First-principles data

When the (1 1 1) surface of awaruite (Ni$_3$Fe) (d$_{slab}$ = 6.0 Å) is calculated with EAM (force field), the surface energy γ is 1.66 J/m2.
When Na3As2PH18 (P-3m1) is calculated with DFT-PBE, the density is 1.990 g/cm³, the average nearest-neighbour interatomic distance is 1.699 Å, the cell parameter a is 6.503 Å, the cell length c is 6.103 Å, the mean nearest-neighbour (NN) distance of phosphorus for a coordination number of 6 is 1.509 Å and the mean nearest-neighbour (NN) distance of arsenic for a coordination number of 6 is 1.639 Å.
When the (11-20) surface of GaAlN2 (P3m1) (6.3 Å film) is calculated with PBE+D3 (remark: doubtful: it includes the strain energy of another functional's geometry), the surface energy γ is 2.23 J/m2.
We ran DFT-PBE on the (0 1 0) surface of orthorhombic As1 P1 Ta2 (Imm2) (d$_{slab}$ = 6.8 Å) and found that its average nearest-neighbour interatomic distance is 2.523 Å, its z$_{max}$ − z$_{min}$ of the slab's atomic positions is 5.669 Å and its closest atom–atom distance is 2.482 Å.
We ran SevenNet-l3i5 (machine-learned potential) on orthorhombic Cs1 Rb1 S3 (Cmc2$_1$) and found that its V/N is 34.5 Å³ per atom.
We ran DFT-PBEsol on orthorhombic C3 Nb2 V1 (Immm) and found that its formation enthalpy is -0.55 eV/atom.
We ran PET-MAD-S 1.6+D3(BJ) (machine-learned potential) on a sheet of LaI3 (R-3) (2 layers) and found that its cleavage energy is 0.17 J/m2.
When a thin film exposing the (001) face of indium metal (about 7 Å thick, with antimony in place of the outermost indium) is calculated with DFT-PBE, the mean density of states in a window of roughly ±0.2 eV centred on E$_F$ is 0.758 states/eV per atom.
When a sheet of 2H-SnS2 (P-3m1) (1 layer) is calculated with r2SCAN+D3(BJ), the electron affinity χ is 5.17 eV. Measurements on SnS2 (P-3m1) find an electron affinity of 4.16 eV (single crystal, 300 K, slight surface contamination, possible band bending, XPS and IPES).
When ZrSiO4 (P2) is calculated with DFT-PBE, the mean nearest-neighbour (NN) distance of zirconium for a coordination number of 4 is 1.955 Å.
When the (11$\bar{2}$0) surface of hexagonal Au1 Ge1 Sc1 (P6$_3$mc) (d$_{slab}$ = 8.7 Å) is calculated with WC, the ionization potential is 4.06 eV.
We ran RPBE on a thin film exposing the (100) face of iridium(IV) oxide (about 11 Å thick, with selenium in place of the outermost oxygen) and found that its mean density of states in a window of roughly ±0.2 eV centred on E$_F$ is 0.677 states/eV per atom.
We ran DFT-PBEsol on monoclinic Ga1 Ge1 Na1 O6 Si1 (C2) and found that its ΔE$_{mix}$ vs. C2/c NaGaSi$_2$O$_6$ and C2/c NaGaGe$_2$O$_6$ is 3.635 meV/atom.
We ran DFT-PBE on monoclinic Al2 As2 Ga1 Sb1 (Cm) and found that its frequency of the lowest Γ-point optical mode (negative values denote imaginary frequencies) is 69.63 cm-1.
When monoclinic Mo1 Ni1 Pt4 Si5 W1 (Pm) is calculated with SevenNet-l3i5 (machine-learned potential), the bulk modulus B$_0$ is 189 GPa.
When rhombohedral Cr1 Mn1 Te2 (R3m) is calculated with MACE-MPA-0 (machine-learned potential), the bulk modulus B$_0$ is 37 GPa.
We ran HSE06@PBE on the $\mathrm{Ge_{Si}}$ defect in FeSi-type ruthenium monosilicide (P2$_1$3) (on 1 of 16 sublattice sites) and found that its calculated largest energy gap near the Fermi level is 0.668 eV and its calculated HOMO-LUMO gap is 0.668 eV. When undoped RuSi (P213) is measured, the band gap is 0.31 eV (activated resistivity).
When the (0 1 0) surface of orthorhombic Bi1 Cu1 Se1 Te1 (Pmc2$_1$) (d$_{slab}$ = 13.1 Å) is calculated with PBE+D3 (remark: doubtful: it includes the strain energy of another functional's geometry), the surface energy γ is 0.35 J/m2.
When the (1 1 0) surface of cubic potassium iodide (Pm$\bar{3}$m) (d$_{slab}$ = 6.1 Å) is calculated with PBE+D4, the electron affinity χ is 1.99 eV. In the lab, KI (Fm-3m) shows an electron affinity of 1.1 eV.
We ran DFT-PBE on the $\mathrm{Cd_{Al}}$ defect in orthorhombic Al2 La1 O6 Y1 (Imm2) (on 1 of 8 sublattice sites) and found that its total magnetization of the cell is 1 Bohr magnetons and its maximum local spin moment is 0.102 Bohr magnetons.
We ran DFT-PBE on a 2D sheet of In6 S1 Se2 Te3 (remark: doubtful: it includes the strain energy of another functional's geometry) and found that its mixing energy relative to isostructural In$_2$TeSe and In$_2$TeS sheets is -1.216 meV/atom.
We ran DFT-r2SCAN on monoclinic As1 P1 Ta1 (C2/m) and found that its mean density of states in a window of roughly ±0.2 eV centred on E$_F$ is 0.084 states/eV per atom.
We ran PBE+D3(BJ) on the $\mathrm{N_{O}}$ defect in ice VIII (dihydrogen monoxide) (dopant: N, 25%) and found that its cell length c is 7.128 Å and its mean dopant-site bond length (CN = 2) is 1.040 Å.
We ran DFT-PBEsol on a 2D sheet of Bi1 F1 Sr1 Te2 (remark: doubtful: the k-mesh, or the interpolation on it, may be too coarse) and found that its ionization potential is 5.16 eV.